First-principles data

ZnLiPO4 [No. 82] by HSE06@PBE → computed bandgap energy 6.18 eV
Ni2GeSi [No. 31] by optB88-vdW → computed bandgap energy 0.00 eV
AgCuCl2 [No. 115], at 2 gigapascals by PBEsol → computed bandgap energy 0.30 eV
SnO2 [No. 154] by PBEsol → computed bandgap energy 1.70 eV [expt.: SnO2 (P42/mnm): band gap 3.7 eV (n-type)]
LiPbTiH6 [P4/nmm] by PBE → computed bandgap energy 0.00 eV
Ti3SrBa2O9 [No. 99] by AM05 → computed bandgap energy 1.78 eV
SnGeO4 [No. 65], sheared by +2.25% between the [100] and [001] axes by GW (G0W0 from PBE) → computed bandgap energy 2.66 eV
MoTaTi2Si4 [No. 25], -0.75% biaxial strain parallel to (001) by WC → computed bandgap energy 0.00 eV
Na4K4SiGe3As8 [No. 5], -2.4% biaxial strain parallel to (001) by PBEsol+D3 → computed bandgap energy 0.68 eV
Ga3InTe4 [No. 156], -1% strain applied along the [1-100] axis by HSE06@PBE → computed bandgap energy 0.59 eV
Al2PAs [No. 160] by GW (G0W0 from PBE) → computed bandgap energy 2.05 eV
TaAlO4 [No. 88] by LDA → computed bandgap energy 3.45 eV
ReNaO4 [No. 141] by LDA → computed bandgap energy 3.91 eV
PbCr2GeI2, nanosheet, ε_biax = +1.5% in plane by PBEsol → computed bandgap energy 0.00 eV
MoWS2Se2 [No. 6], biaxially strained by -4.5% in the (001) plane, cell otherwise fixed by PBE+D3(BJ) → computed bandgap energy 0.75 eV [expt.: MoWS2Se2 (alloy, P63/mmc): optical gap 1.74 eV (nanostructure, UV-Vis absorbance)]
NbHf2 [No. 164], at 1 gigapascals by PBE → computed bandgap energy 0.00 eV
SnPb2I6 [No. 164], +1.5% biaxial strain parallel to (0001) by HSE06@PBE → computed bandgap energy 2.52 eV
InB3N4 [No. 25] by vdW-DF-cx → computed bandgap energy 0.00 eV
tetragonal GeO2 by PBE (remark: doubtful) → computed bandgap energy 1.20 eV [expt.: band gap 4.68 eV (rutile)]
Al2LiNaO4 [No. 20] by HSE06@PBE → computed bandgap energy 5.83 eV
cubic TiSrO3 [No. 221], +1.6% biaxial strain parallel to (001) by GW (G0W0 from PBE) → computed bandgap energy 3.07 eV [expt.: unstrained TiSrO3 (cubic perovskite, Pm-3m): band gap 3.3 eV (indirect, approximate)]
InMo4Se8 [No. 216] by PBE → computed bandgap energy 0.00 eV
hexagonal CdTe by LDA → computed bandgap energy 0.70 eV [expt.: CdTe (wurtzite, P63mc): band gap 1.53 eV (nanostructure, micro-photoluminescence)]
LiCuGa2S4 [Aem2] by PBEsol (remark: doubtful) → computed bandgap energy 1.16 eV